Computed values

SiSe2 (space group P-3m1); r2SCAN+D3(BJ); average volume per atom: 21.5 A^3/atom; vs experiment: SiSe2 (Ibam): volume = 28.28 Å³/atom (diffraction)